| Compound | Symmetry | System | expt. | Method | Remark | Result |
|---|---|---|---|---|---|---|
| TiSSe | P3m1 | neutral Se_i defect, 27-atom cell | - | PBE+D3(BJ) | - | DOS within ~0.4 eV of EF 0.409 states/eV per atom |
| In4GaAlN6 | Cm | - | - | PET-OMAD-S (machine-learned potential) | - | formation energy -0.35 eV/atom |
| (11-20) BeZn2SSe2 surface | P3m1 | 7.6 Å film | - | PBEsol+D3(BJ) | - | CBM depth below vacuum 3.42 eV |
| (110) chalcopyrite magnesium silicon arsenide surface | - | 6.3 Å film | - | HSE06@PBE | - | CBM depth below vacuum 4.53 eV |
| ordered W0.75Mo0.25S1.5Se0.5 | Cm | - | - | MACE-MPA-0+D3(BJ) (machine-learned potential) | - | incompressibility 66 GPa |
| (11-20) ordered InP0.4As0.6 surface | R3m | 6.5 Å film | InP0.4As0.6 (alloy, F-43m): band gap = 0.79 eV (film, 77 K, photoluminescence) | r²SCAN | - | theoretical bandgap energy 0.85 eV |
| CsAg2I3 | Cmcm | neutral I_Ag defect, 24-atom cell, from the pure elements | - | r²SCAN | doubtful: it includes the strain energy of another functional's geometry | energy of formation 0.70 eV |
| wurtzite MgTe | P63mc | neutral Te vacancy, 36-atom cell | undoped MgTe (β, wurtzite, P63mc): band gap = 3.49 eV (direct) | r²SCAN | - | theoretical width of the largest electronic gap close to EF 1.857 eV; theoretical energy of the lowest unoccupied state relative to the highest occupied state 1.857 eV |
| BiSbI6 | R3 | two-dimensional structure, 2 layers | - | PBE+D3 | - | hole eff. mass (directional harmonic avg.) 2.337 m_e |
| Na3LiI4 | R-3m | (10-10) surface, 6.5 Å film | - | WC | - | CBM depth below vacuum 2.04 eV |
| platinum(IV) selenide (PtSe2) | - | In_Pt defect in a sheet, 25% In | - | r²SCAN | - | work function 5.81 eV |
| SnSi5C6 | P3m1 | N_C defect (site 2 of 6), 1 in 24 | - | MACE-MPA-0+D3(BJ) (machine-learned potential) | - | ΔE_sub -1.20 eV |